Ni2BiSbAs2 (P21)
functional: hybrid DFT (HSE06)
remark: doubtful: it includes the strain energy of another functional's geometry
energy of formation: -0.2 eV/atom

VCoFe (P4/nmm)
functional: DFT (PBEsol)
energy of formation: -0.1 eV/atom

ThTlAuSe3 (Cmcm)
functional: BEEF-vdW
remark: doubtful: it includes the strain energy of another functional's geometry
energy of formation: -1.0 eV/atom

AlSb (Pa-3)
functional: PET-OMat-S (machine-learned potential)
energy of formation: 0.0 eV/atom
measured: AlSb (F-43m): formation enthalpy = -50.4 kJ/mol (298 K, tabulated standard enthalpy)

SrNi2O6 (P-31m)
functional: rSCAN
remark: doubtful: it includes the strain energy of another functional's geometry
energy of formation: -1.2 eV/atom

UIrGa5 (P4/mmm)
functional: hybrid DFT (HSE06)
energy of formation: -0.5 eV/atom

WGaCl6 (F-43m)
functional: DFT (PBEsol)
energy of formation: -0.8 eV/atom

Zr2PdMn3Al2 (P3m1)
functional: hybrid DFT (HSE06)
energy of formation: -0.3 eV/atom

VSiC2 (P3m1)
functional: DFT (PBEsol)
energy of formation: 0.0 eV/atom

In3Al2N2Sb3 (R3m)
functional: rMS-RPBEl
energy of formation: 0.2 eV/atom

TaV2 (Cmmm)
functional: DFT (r2SCAN)
energy of formation: 0.0 eV/atom

La2Hf2O7 (C2/m)
functional: DFT (PBEsol)
energy of formation: -3.5 eV/atom

AgScSeTe (R3m)
functional: DFT-LDA
energy of formation: -0.8 eV/atom

RhCu5 (P4/mmm)
functional: DFT (r2SCAN)
energy of formation: 0.0 eV/atom

Cd2AlBiO6 (R3)
functional: DFT (PBEsol)
energy of formation: -1.5 eV/atom

AgAuBr4 (C2/m)
functional: SOGGA11
remark: doubtful: it includes the strain energy of another functional's geometry
energy of formation: 0.0 eV/atom

BaScIrO6 (P312)
functional: DFT-LDA
remark: doubtful: it includes the strain energy of another functional's geometry
energy of formation: -2.3 eV/atom

V4Ru3Co (P4/mmm)
functional: optPBE-vdW
remark: doubtful: it includes the strain energy of another functional's geometry
energy of formation: -0.2 eV/atom

NaRhF6 (R-3)
functional: AM05
remark: doubtful: it includes the strain energy of another functional's geometry
energy of formation: -1.9 eV/atom

CrAlF6 (Fm-3m)
functional: hybrid DFT (HSE06)
remark: doubtful: it includes the strain energy of another functional's geometry
energy of formation: -3.4 eV/atom

Pt4Cd2InGa (P4/mmm)
functional: BEEF-vdW
energy of formation: -0.4 eV/atom

BaTeBr (Immm)
functional: DFT (r2SCAN)
energy of formation: -2.0 eV/atom

TiCuB (P-3m1)
functional: GAM
energy of formation: -0.5 eV/atom

SiGeO4 (P21)
functional: DFT (r2SCAN)
energy of formation: -2.4 eV/atom

AgAl2Te4 (P-42m)
functional: MACE-MPA-0 (machine-learned potential)
energy of formation: -0.3 eV/atom

HgZn5STe3Se2 (Pm)
functional: DFT (r2SCAN)
energy of formation: -0.6 eV/atom

CaTiSe3 (Pm-3m)
functional: SevenNet-l3i5 (machine-learned potential)
energy of formation: -1.2 eV/atom

Ba2Mg2As2O (I4/mmm)
functional: hybrid DFT (HSE06)
remark: doubtful: it includes the strain energy of another functional's geometry
energy of formation: -1.6 eV/atom

Al5SiTe4 (I4/m)
functional: DFT (r2SCAN)
energy of formation: -0.1 eV/atom

MnCoAl (I4mm)
functional: PET-OMat-S (machine-learned potential)
remark: doubtful: it relaxed to a cell whose proportions differ from the given one's by over 8%
energy of formation: -0.3 eV/atom

Sb3Ga3N5As (P3m1)
functional: PBEsol+D3(BJ)
remark: doubtful: it includes the strain energy of another functional's geometry
energy of formation: 0.3 eV/atom

Ag3NbS3Te (R3m)
functional: rSCAN
remark: doubtful: it includes the strain energy of another functional's geometry
energy of formation: -0.5 eV/atom